First-principles data

Pb2ZrTiO6 (Pmm2, no. 25) was studied in MACE-MPA-0 (machine-learned potential), where its enthalpy of formation equals -2.52 eV/atom. Within r2SCAN, the 3C-SiC(110) surface (F-43m, no. 216) (7.7 Å film, hydrogen-capped) is found to have an ionization energy of 5.32 eV. Experimentally, GaTe (C2/m) has a formation enthalpy of -78.8 kJ/mol, or -0.40835 eV/atom (298 K, calorimetry). Within LDA, alpha-GaTe (remark: doubtful: it includes the strain energy of another functional's geometry) is found to have an enthalpy of formation of -0.29 eV/atom. Experimentally, Li3In2 (R-3m) has a formation enthalpy of -130.5 kJ/mol (298 K, solution calorimetry in liquid tin). Li3In2 (R-3m, no. 166) was studied in PBE, where its enthalpy of formation equals -0.31 eV/atom.